Calculated properties

Formula & Symmetry & measured & Functional & Average volume per atom [Å³ per atom] \\
\hline
SrCaW2O8 & I-4, no. 82 & - & r²SCAN+D3(BJ) & 14 \\
CsK2Rb2F5 & C2/m & - & PBEsol+D3(BJ) & 20 \\
CaScLi2Ga2 & P-3m1 & - & GGA-PBEsol & 20 \\
L21 NbRu2Al & - & volume = 14.43 Å³/atom (diffraction) & r²SCAN & 15 \\